Calculated properties

V3Fe4Cu (space group Cmmm) | r²SCAN (remark: the magnetic order is undecided) | net moment: 0.15 μB per atom
monoclinic B4P2O11 (space group C2) | r²SCAN | net moment: 0.00 μB per atom
trigonal Tl2CN2 (space group P-3m1) | r²SCAN+rVV10 | net moment: 0.00 μB per atom
LiVSiO5 (space group P21/m) | r²SCAN+U | net moment: 0.00 μB per atom
ZrMn4Al8 (space group I4/mmm) | r²SCAN | net moment: 0.74 μB per atom
trigonal K2Ra2V3F12 (space group P-3m1) | r²SCAN+rVV10 (remark: the magnetic order is undecided) | net moment: 0.00 μB per atom
tetragonal BaTiO3 (space group P4mm) | r²SCANh | net moment: 0.00 μB per atom
rhombohedral GdHO (space group R-3m) | r²SCAN | net moment: 0.00 μB per atom
tetragonal NaLi2AlF6 (space group P42/n) | r²SCAN | net moment: 0.00 μB per atom
RbCrICl2 (space group Pc) | r²SCAN+U | net moment: 0.80 μB per atom
monoclinic LaSbOSe2 (space group P21/m) | r²SCAN | net moment: 0.00 μB per atom
cubic Na3PO4 (space group P-43n) | r²SCAN | net moment: 0.00 μB per atom
B20 FeGe (space group P213) | GGA-PBE | net moment: 0.53 μB per atom [observed: saturation moment per atom = 0.5 μB (cubic B20)]
tetragonal NaRu2P2 (space group I4/mmm) | r²SCAN+rVV10 | net moment: 0.00 μB per atom
tetragonal LiBaScP2 (space group I-4m2) | HSEsol | net moment: 0.00 μB per atom
rhombohedral PbO (space group R3) | r²SCAN+rVV10 | net moment: 0.00 μB per atom